DFT results

Ga₃AlAs₄ (Cm), (010) surface, 8.2-Å-thick slab by GGA-PBE => surface energy 0.59 J/m2
MgCdZnO₃ (P2₁/m), Au-for-Cd substitution, 1 of 4 replaced by r2SCAN meta-GGA (remark: doubtful) => substitution energy 3.53 eV
EuGe2-type calcium disilicide, (11-20) surface, 3.9-Å-thick slab by GGA-PBE => theoretical band gap 0.00 eV [experimental value: bulk CaSi2 (6-layer polytype, R-3m): band gap 0 eV (metallic, no gap)]
Li₂TaNbO₆ (R3) by GGA-PBEsol => shear modulus (Hill average) 39.04 GPa, Young's modulus (Hill average) 102.2 GPa, highest zone-centre vibration of the computed cell 776.2 cm⁻¹, energy of mixing from LiNbO3 and LiTaO3 in the R-3 structure 0.969 meV/atom, Poisson's ratio (Hill average) 0.309, longitudinal speed of sound in a polycrystal 4.957 km/s
InGaAlAs₃ (P3m1), (11-20) surface, 4.1-Å-thick slab by HSE06@PBE => theoretical band gap 2.34 eV
GaAl₃N₃P (P3m1), (11-20) surface, 6.6-Å-thick slab by revPBE => electron affinity 3.51 eV
TaMoS₄ (Pm), 2D form, N = 2 layers by r2SCAN+rVV10 => work function 6.12 eV
monoclinic hafnia by GGA-PBEsol => lattice constant a 5.104 Å, lattice constant b 5.188 Å, lattice constant c 5.266 Å [experimental value: a = 5.117, b = 5.175, c = 5.291 Å (on the paper's own axes)]